At the HSEsol level, trigonal MgCdSe<sub>2</sub> (space group P3m1) shows a net moment of 0.0 μB/atom.
At the DFT (r2SCAN) level, tetragonal FePd<sub>2</sub>Cu<sub>2</sub>Be<sub>5</sub> (space group P4/mmm) shows a net moment of 0.0 μB/atom.
At the DFT-PBE level, orthorhombic TiTa<sub>2</sub>Co<sub>2</sub>Si<sub>3</sub> (space group Cmcm) shows a net moment of 0.0 μB/atom.
According to DFT (r2SCAN), Sr2(PO4)F (space group I-42d) has a net moment of 0.0 μB/atom.
At the DFT-PBEsol level, monoclinic CsAs<sub>2</sub>F<sub>7</sub> (space group P2/c) shows a net moment of 0.0 μB/atom.
According to r2SCAN+rVV10, rhombohedral CsLu<sub>3</sub>As<sub>2</sub>Se<sub>2</sub> (space group R-3m) has a net moment of 0.0 μB/atom.
At the r2SCAN+rVV10 level, Ag2TeS3 (space group Cmc21) shows a net moment of 0.0 μB/atom.
According to r2SCAN+rVV10, CdI2-type zirconium(IV) telluride has a net moment of 0.0 μB/atom.
At the DFT (r2SCAN) level, tetragonal K<sub>3</sub>Na<sub>12</sub>I<sub>5</sub>F<sub>10</sub> (space group P4/mmm) shows a net moment of 0.0 μB/atom.
At the r2SCAN+rVV10 level, monoclinic Ca<sub>4</sub>SbI<sub>5</sub> (space group C2/m) shows a net moment of 0.0 μB/atom.
At the DFT (r2SCAN) level, Li2FeTeO6 (space group Pc) shows a net moment of 0.0 μB/atom.
At the DFT (r2SCAN) level, tetragonal BaAc<sub>2</sub>P<sub>2</sub> (space group I4/mmm) shows a net moment of 0.0 μB/atom.
According to DFT (r2SCAN), tetragonal Cs<sub>4</sub>Pb<sub>4</sub>Sn<sub>5</sub> (space group I4mm) has a net moment of 0.0 μB/atom.
According to DFT (r2SCAN), hexagonal Ta<sub>3</sub>B<sub>8</sub> (space group P6/mmm) has a net moment of 0.0 μB/atom.
According to DFT-PBE, monoclinic Fe<sub>2</sub>Hf<sub>5</sub>O<sub>13</sub> (space group P2/m) has a net moment of 0.0 μB/atom.
As measured, FeNi3 (Pm-3m) has a saturation moment per atom of 1.183 μB (magnetic induction). According to DFT-PBE, FeNi3 (space group P63/mmc) has a net moment of 1.2 μB/atom.
According to r2SCAN+U, tetragonal Rb<sub>2</sub>VCl<sub>4</sub>F (space group P4/mmm) has a net moment of 0.0 μB/atom.
Experiment gives TlCrS2 (phase not stated) a saturation moment per atom of 0.497 μB (powder, 3 K). According to DFT (r2SCAN), TlCrS2 (space group R3m) has a net moment of 0.0 μB/atom.
According to r2SCAN+rVV10, trigonal KBeVO<sub>4</sub> (space group P-3m1) has a net moment of 0.0 μB/atom.
At the DFT (r2SCAN) level, cubic Mg<sub>6</sub>Ni<sub>23</sub> (space group Fm-3m) shows a net moment of 0.4 μB/atom.
According to r2SCAN+rVV10, cubic KOsO<sub>4</sub>Cl (space group F-43m) has a net moment of 0.0 μB/atom.
At the DFT-PBEsol level, Pr3Ru3I (space group R-3m) (remark: 4f moments left out) shows a net moment of 0.0 μB/atom.
At the DFT (r2SCAN) level, tetragonal CeIr<sub>2</sub>B<sub>2</sub> (space group I4/mmm) shows a net moment of 0.2 μB/atom.
At the r2SCAN+U level, VF4 (space group Ima2) shows a net moment of 0.0 μB/atom.